Computed values

PtNi3SiGe3 [#6] was studied in PET-OMat-S (machine-learned potential), where its incompressibility equals 140 GPa. V2NbTa2C5 [Immm] (+2.4% uniaxial strain along [010], other dimensions held) was studied in DFT (PBE), where its computed energy band gap equals 0.00 eV. Mn2GaAlIn2 [#99] was studied in DFT-LDA (remark: not the ground state; doubtful: the result may owe much to the strain of another method's geometry), where its net spin moment equals 1.02 μB per atom. Within r2SCAN meta-GGA, MnFeSb [P-62m] is found to have a DOS near EF (about ±0.2 eV) of 0.687 states/eV per atom, an electron spin polarization in an energy window around EF of -33.03 % and a largest local magnetic moment (spin contribution) of 3.704 μB. Within PBEsol+D3(BJ), Ga5P3As2 [I-4m2] (on the lattice of In5P3As2) is found to have a computed energy band gap of 0.00 eV. Measurements on unstrained GaAs0.4P0.6 (alloy, F-43m) find a band gap of 2.1 eV (300 K). Re3B [#63] (at 12 GPa) was studied in rSCAN, where its computed energy band gap equals 0.00 eV. Measurements on Re3B (Cmcm) at ambient pressure find a band gap of 0 eV (a metal, no gap). TiZr2O6 [#71] was studied in DFT (PBE), where its maximum distance from Zr to its first-shell neighbors equals 2.219 angstrom. Within PET-OMAD-S (machine-learned potential), GaAl2N3 [#164] (+3.6% biaxial strain in the (10-10) plane, other dimensions held) is found to have an elastic strain energy of 42.25 meV atom⁻¹ and a mean in-plane stress σ∥ (positive = tensile) of 19.66 GPa.